formula & space group & case & functional & remark & result & experimental value \\
\hline
Pt₂ZnAlGeSi & Pnma, orthorhombic & - & r²SCAN & - & magnetic moment 0.00 Bohr magnetons per atom & - \\
TbPbSn₂ & P4/mmm, tetragonal & (2 2 1)-oriented surface & r²SCAN+rVV10 & - & surface energy σ 0.66 J/m^2 & - \\
Ba₄Ru₃O₁₅ & Cmc2₁, orthorhombic & - & r²SCAN & - & volume per atom 18.7 A^3/atom & - \\
Na₂BiSbS₄ & P2₁/m, monoclinic & - & G0W0 from r²SCAN (with r²SCAN's spin-orbit coupling added) & - & calculated G0W0+SOC direct band gap 1.91 eV; calculated difference between the direct and fundamental band gaps (G0W0+SOC) 0.13 eV & - \\
Zn(N₃)₂ & C2, monoclinic & - & HSE & - & calculated minimum direct energy gap 5.30 eV; crystal density 2.36 g/cm^3; energy relative to competing phases 483 meV atom⁻¹ & - \\
CuAl2-type Fe₂B & - & - & r²SCAN & - & E_form -0.24 eV per atom & formation enthalpy = -17 kcal/mol (298 K) \\
Ti3Tl & Pm-3n & - & r²SCAN & - & calculated E_gap 0.00 eV & - \\
Ti₄VC₄ & I4/m, tetragonal & - & r²SCAN & - & E_form -0.87 eV per atom & - \\
MgSc₃NOF₁₂ & R3m, rhombohedral & - & r²SCAN+rVV10 & - & calculated E_gap 1.58 eV & - \\
CaMg2P2 & P63/mmc & - & r²SCAN & - & E_form -1.09 eV per atom & - \\
KHf₄N₅ & R3̄m, rhombohedral & - & r²SCAN & - & shear modulus G 107 GPa; Young's modulus of elasticity 267 GPa & - \\
K₂BiNbO₆ & Fm3̄m, cubic & - & HSE & - & calculated minimum direct energy gap 2.15 eV; crystal density 5.92 g/cm^3; energy relative to competing phases 44 meV atom⁻¹ & - \\
ordered W₀.₇₅Mo₀.₂₅Se₂ & P6̄m2, hexagonal & - & strained cells' stresses (r²SCAN+rVV10) & - & longitudinal elastic stiffness given to AMSET 100 GPa & - \\
kotulskite (PdTe) & P63/mmc & - & r²SCAN & - & volume per atom 22.0 A^3/atom & volume = 21.17 Å³/atom (diffraction) \\
Mg₃TeO₆ & R3̄, rhombohedral & spin-unpolarized & r²SCAN & - & calculated E_gap 3.99 eV & - \\
TiNb₂Ge & P4₂/mmc, tetragonal & - & r²SCAN & - & magnetic moment 0.19 Bohr magnetons per atom & - \\
SiTe & Cmc2₁, orthorhombic & - & HSE06 with spin-orbit coupling where it matters, averaged at 300 K, over all directions & - & average effective mass of holes with the HSE06 hybrid functional 0.61 m_0 & - \\
LiB₆C & Amm2, orthorhombic & - & MPB, on r²SCAN with the gap of HSE06 & - & minimum wavelength for anomalous GVD in a waveguide 721 nm & - \\
CsHo₂Te₃ & P6₃/mmc, hexagonal & - & r²SCAN & - & E_form -1.59 eV per atom & - \\
TiIr₃O₈ & Immm, orthorhombic & - & r²SCAN & - & shear modulus G 99 GPa; Young's modulus of elasticity 267 GPa & - \\
ZrRuSi & P6̄2m, hexagonal & - & r²SCAN & - & E_form -0.99 eV per atom & - \\
Na₂VO₂F & C2/m, monoclinic & - & r²SCAN+U & the magnetic order is undecided & largest atom-resolved magnetic moment 1.53 μB; spontaneous magnetization 0.00 T & - \\
Pb3Sb4O9 & R3c & (01-12) surface & r²SCAN & - & surface energy σ 0.27 J/m^2 & - \\
BaSnIr₂O₆ & R3̄, rhombohedral & temperature: 300 & HSE & - & c-axis lattice thermal conductivity at room temperature from the Boltzmann transport equation with HSE06 4.25 W m-1 K-1 & - \\
Ba2CuAu & P63/mmc & - & r²SCAN & - & crystal density 5.79 g/cm^3; energy relative to competing phases 21 meV atom⁻¹; cohesive energy E_c 3.25 eV per atom; electronic density of states at the Fermi level N(E_F) 0.54 per eV per atom & - \\
WSeS & P3̄m1, trigonal & - & r²SCAN+D4, from the elastic constants & - & polycrystalline P-wave velocity V_P 3.32 km s⁻¹; transverse elastic wave velocity v_t of the polycrystalline material 1.91 km s⁻¹; θ_D from the elastic constants C_ij 173 K & - \\
Ni₅Ge₃ & Cm, monoclinic & - & r²SCAN & - & E_form -0.23 eV per atom & - \\
rock-salt MgSe & Fm-3m & temperature: 300, grain: 20 & r²SCAN & - & lattice contribution to the thermal conductivity at room temperature, maximized over direction (Boltzmann equation, r2SCAN functional) 10.80 W m-1 K-1; isotopically pure average lattice thermal conductivity at room temperature (r2SCAN, BTE) 11.17 W m-1 K-1; four-phonon contribution to the total scattering rate of heat-carrying phonons at room temperature (BTE, r2SCAN) 20.2 %; Λ_50 at room temperature (phonon BTE, r2SCAN) 86.9 nm; aa component of the lattice thermal conductivity tensor at room temperature (BTE with r2SCAN force constants) 10.80 W m-1 K-1; κ_L along b at room temperature (r2SCAN, phonon BTE) 10.80 W m-1 K-1 & - \\
Fe₃Cr₃W₈N₁₆ & P3̄m1, trigonal & gap: HSE06, wavelength: 248, period: 100, width: 30, height: 150 & Meep, on r²SCAN & - & wire-grid PER at 248 nm 41.1 dB; transmission of the wire grid at 248 nm 41 % & - \\
AgBeAuGeTe4 & I-4 & - & HSE06+D3 & - & magnetic moment 0.00 Bohr magnetons per atom & - \\
chalcopyrite LiGaTe₂ & - & - & r²SCAN+rVV10 with the gap of HSE06, with independent particles & - & film extinction coefficient at 248 nm 1.63; real part of the film's complex refractive index at 248 nm 2.80 & - \\
Al2Si2O7 & P-1 & - & HSE & - & calculated E_gap 7.01 eV & - \\